DFT results

| Crystal | Space group | Case | Functional | Remark | Result | measured |
|---|---|---|---|---|---|---|
| MgCoO₂ | R3̄m | - | DFT (PBEsol) | - | density of states within about 0.2 eV of the Fermi level 0.685 states/eV per atom; mean Fermi velocity 1.243 10⁵ m/s; spin polarisation near the Fermi level -100 %; largest spin moment on one atom 2.557 μB | - |
| PdPtGeSi | Pm | in the PdNiGeSi lattice | DFT (PBEsol) | - | density of states within about 0.2 eV of the Fermi level 0.257 states/eV per atom | - |
| Sn3C2Ge | I-4m2 | - | DFT-LDA | - | elastic Debye temperature 385.6 K | - |
| Ag6Cr2O8BrCl | P4mm | - | DFT (PBE) | - | formation energy -0.94 eV/atom | - |
| Cu₂FeInF₇ | Imma | - | PBE+U | - | volume 14.2 Å³/atom | - |
| Ag₃CuIn₂Sn₂ | Pm | - | PET-OMat-S (machine-learned potential) | - | lowest optical phonon at the zone centre (negative if imaginary) 37.89 cm⁻¹ | - |
| AlSb | F-43m | - | DFT (PBEsol) | - | volume 29.3 Å³/atom | volume 28.86 Å³/atom (diffraction) |
| IrCu5 | R-3m | - | MACE-MPA-0 (machine-learned potential) | - | volume 13.6 Å³/atom | - |
| CoNiAl2 | P2/m | - | DFT (r2SCAN) | doubtful: it includes the strain energy of another functional's geometry | formation energy -0.30 eV/atom | - |
| Zr₆CoAlSb | P6̄2m | - | DFT (PBE) | - | density of states within about 0.4 eV of the Fermi level 0.918 states/eV per atom | - |
| MgZnO2 | R3m | +1.2% uniaxial strain along [11-20] | DFT-LDA | - | energy relative to the unstrained cell 0.613 meV/atom; uniaxial stress, positive in tension 1.410 GPa | - |
| RbLiSO | P3m1 | - | AM05 | - | mean electron effective mass 1.00 m_e | - |
| AgCd | Fd3̄m | - | DFT-LDA | - | volume 17.4 Å³/atom | AgCd (Pm-3m): volume 18.46 Å³/atom (diffraction) |
| PtPd₂NiSi₄ | Pm | - | SevenNet-l3i5 (machine-learned potential) | - | volume 14.5 Å³/atom | - |
| Sn2Pt2S7Se | Cm | -3% uniaxial strain along [100] | PBE+D3(BJ) | - | hole mass (harmonic mean over directions) 0.507 m_e; energy relative to the unstrained cell 1.499 meV/atom; uniaxial stress, positive in tension -0.697 GPa | - |
| rock-salt HgTe | Fm-3m | - | DFT (PBE) | - | volume 29.3 Å³/atom | HgTe (F-43m): volume 34.01 Å³/atom (diffraction) |
| ordered AlP₀.₅As₀.₅ | R3m | -1.2% (0001) biaxial strain | DFT (PBE) | - | energy relative to the unstrained cell 3.482 meV/atom; mean in-plane stress, positive in tension -2.092 GPa | - |
| TaVCo₆ | P6̄m2 | under 4 GPa pressure | DFT (PBEsol) | - | volume 10.8 Å³/atom | - |
| GaAl7P8 | Pm | - | DFT (r2SCAN) | - | mean electron effective mass 0.33 m_e | - |
| PdAuSn8 | C222 | - | DFT (PBE) | doubtful: it includes the strain energy of another functional's geometry | formation energy -0.14 eV/atom | - |
| lithium niobate-type TiFeO₃ | - | +0.75% (0001) biaxial strain | DFT (PBEsol) | - | net magnetic moment 0.80 μB/atom | - |
| Gd₂Rh₁₂Sb₇ | P3̄ | - | PBE+U | - | volume 18.6 Å³/atom | - |
| cubic Rb₂Te | - | - | DFT-LDA | - | volume 46.9 Å³/atom | - |
| Ag2BiO3 | Pc | - | DFT (r2SCAN) | - | volume 15.2 Å³/atom | volume 14.99 Å³/atom (diffraction) |
| ordered GeSe₀.₅Te₀.₅ | - | two-dimensional crystal, ε_biax = +2% in plane | HSE06@PBE | - | theoretical smallest direct gap 1.147 eV | - |
| layered LiCoO₂ | R3̄m | +3% (0001) biaxial strain | DFT (PBE) | - | volume 8.5 Å³/atom | unstrained LiCoO2 (R-3m): volume 8.06 Å³/atom (diffraction) |
| In₅P₃Bi₂ | I4̄m2 | - | DFT (PBE) | - | formation energy -0.07 eV/atom | - |
| GeSi5C6 | P3m1 | -1.5% biaxial strain in the (0001) plane | DFT (PBE) | - | lowest optical phonon at the zone centre (negative if imaginary) 116.0 cm⁻¹ | - |
| ordered PbS₀.₅Se₀.₅ | Pmm2 | +0.5% [010] uniaxial strain | DFT (PBE) | - | volume 28.9 Å³/atom | - |
| Zn2GaAl3O8 | Cm | - | MACE-MPA-0+D3(BJ) (machine-learned potential) | - | shear modulus (Hill average) 67.76 GPa; Young's modulus (Hill average) 181.6 GPa; Poisson's ratio (Hill average) 0.340; longitudinal speed of sound in a polycrystal 7.661 km/s; transverse speed of sound in a polycrystal 3.769 km/s; elastic Debye temperature 581.4 K | - |
| CrMoO₆ | - | two-dimensional crystal, ε_biax = -0.5% in plane | DFT-LDA | - | theoretical smallest direct gap 1.412 eV | - |
| Cs₂PtI₆ | Fm3̄m | - | DFT (PBEsol) | - | Poisson's ratio (Hill average) 0.269; longitudinal speed of sound in a polycrystal 1.837 km/s; transverse speed of sound in a polycrystal 1.033 km/s; elastic Debye temperature 100.2 K | - |